DFT results

In7Te [Fm-3m, #225] (-1.6% uniaxial strain along [111]) was studied in DFT-HSE06, where its calculated band gap equals 0.00 eV.

Within DFT-HSE06, CrSe8Zr3 [P-3m1, #164] is found to have a calculated band gap of 0.00 eV.

Within DD-r2SCANH, LaNbO4 (lanthanum niobate) [I41/amd, #141] (on the lattice of LuNbO4) is found to have a calculated band gap of 6.69 eV. In the lab, unstrained LaNbO4 (monoclinic fergusonite, C2/c) shows a band gap of 4.35 eV (powder, UV-vis diffuse reflectance).

CdPbS3Sn [P3m1, #156] was studied in DFT-HSE06, where its calculated band gap equals 0.86 eV.

C6Cl2N4S2 [P21/c, #14] was studied in DD-RSH-CAM, where its calculated band gap equals 3.01 eV.

BaCaTi2O6 [Pmm2] (on the lattice of BaSrTi2O6) was studied in GW (G0W0 from PBE), where its calculated band gap equals 4.01 eV.

Within DFT-HSE06, Ir2Pb [Pnma, #62] is found to have a calculated band gap of 0.00 eV.

AgCu2Ni2 [I4mm, #107] was studied in SCAN+rVV10, where its calculated band gap equals 0.00 eV.